## Na2PtS2 [Cmc21]
GW (G₀W₀@HSE06) results
computed E_g: 2.9 eV

## CsPbIrH6 (cesium lead iridium hydride) [P3m1]
DD-RSH-CAM results
computed E_g: 3.7 eV

## CrC (chromium carbide) [Fm-3m], -0.8% biaxial strain in the (110) plane
SOGGA results
computed E_g: 0.0 eV

## SrAg2Se2 (strontium silver selenide) [P-3m1]
HSE06 results
computed E_g: 1.4 eV

## Ag6AsPS8 [Pm], -2.4% uniaxial strain along [100]
DD-PBE0 results
computed E_g: 1.8 eV

## Pb3Zn2S3Te2 [R3m]
HSE03+SOC results
remark: doubtful: the cells may differ in a second way, such as a distortion that only some of them made, so their differences needn't come from the stated change
computed E_g: 0.2 eV

## ordered Rb1.5K0.5Te [P-4m2]
HSEsol results
computed E_g: 2.6 eV

## ScTi2N3 (scandium titanium nitride) [P-3m1], on the lattice of ScHf2N3
PBEsol results
computed E_g: 0.0 eV

## MgWO4 (magnesium tungsten oxide) [I4_1/a]
DSH results
computed E_g: 5.8 eV
observed: MgWO4 (P2/c): optical gap = 4.17 eV (at an unstated temperature, by ultraviolet–visible spectroscopy, on a sample made by solid-state reaction)

## HgZn3STe3 [R3m]
HSE06 results
computed E_g: 0.5 eV

## MgCd3SeTe3 [C2], on the lattice of MgMn3SeTe3
HSE06 results
computed E_g: 1.9 eV

## Hf2SnS4Te2 [Cm]
LDA results
computed E_g: 0.0 eV

## Al3P2As [I-4m2], +1% biaxial strain in the (001) plane
DD-RSH-CAM results
computed E_g: 2.2 eV

## Au2CuSn [R3m]
r²SCAN results
computed E_g: 0.0 eV

## Pb3Sn3S4Se2 [P3m1]
B3PW91 results
computed E_g: 0.9 eV

## Hf2SnAs3 (hafnium tin arsenide) [P-4m2], on the lattice of Hf2GeAs3
LDA results
computed E_g: 0.0 eV

## LaMo2Si2C [P4/mmm], +0.8% uniaxial strain along [110]
PBEsol+DMFT results
computed E_g: 0.0 eV

## ordered Hf0.5Ti0.5Al3 [P4/mmm]
HSE06 results
computed E_g: 0.0 eV

## TiAgZnIn [Cmm2]
HSE06 results
computed E_g: 0.0 eV

## AlBN2 [R3m], at 3 GPa
PBEsol results
computed E_g: 2.8 eV

## ordered GaP0.6As0.4 [R3m], on the lattice of In5P3As2
r²SCANh results
computed E_g: 0.2 eV
observed: unstrained GaP0.6As0.4 (alloy, F-43m): band gap = 2.1 eV (300 K)

## Ti3Ru5 [P-6m2], on the lattice of Mo3Ru5
HSE06 results
computed E_g: 0.0 eV

## La3As2O [Immm]
HSE06 results
computed E_g: 0.0 eV

## zinc-blende AlP [F-43m], +3% biaxial strain in the (111) plane
r²SCAN0 results
computed E_g: 3.0 eV
observed: unstrained AlP (zincblende, F-43m): band gap = 2.4 eV (indirect)